Calculated properties

Within Stillinger-Weber (force field), Hg5S2Te3 (space group I-4m2) is found to have an atomic volume of 30.0 Å3/atom. Within PBEsol, Zr2Co2Ni (space group Immm) is found to have an atomic volume of 14.6 Å3/atom. tin(II) sulfide (space group P4/nmm) was studied in PBEsol, where its atomic volume equals 23.6 Å3/atom. Measurements on SnS (Pnma) find a volume of 24.31 Å³/atom (diffraction). Nb2Co2Cu (space group P4/mbm) was studied in SOGGA, where its atomic volume equals 13.5 Å3/atom. Within PBEsol, Ce4Te3SeF4 (space group I4mm) is found to have an atomic volume of 21.1 Å3/atom. Within rev-vdW-DF2, W3SeS5 (space group Cm) is found to have an atomic volume of 18.4 Å3/atom. Within PBEsol, tungsten trisulphide (space group Pm-3m) is found to have an atomic volume of 25.0 Å3/atom. Within r2SCAN, Ba2Mg4Te5S (space group C2) is found to have an atomic volume of 31.6 Å3/atom. Within MACE-MPA-0+D3(BJ) (machine-learned potential), bismuth orthoborate (space group P21/c) is found to have an atomic volume of 13.1 Å3/atom. Experiment gives it a volume of 13.07 Å³/atom (diffraction). Y3Ru4Bi (space group C2/m) was studied in PBEsol, where its atomic volume equals 18.5 Å3/atom. Within r2SCAN, Ni8SnAs2 (space group P-1) is found to have an atomic volume of 12.2 Å3/atom. Within PET-MAD-S 1.6 (machine-learned potential), Ba3Zn2Ge2 (space group Immm) is found to have an atomic volume of 30.9 Å3/atom.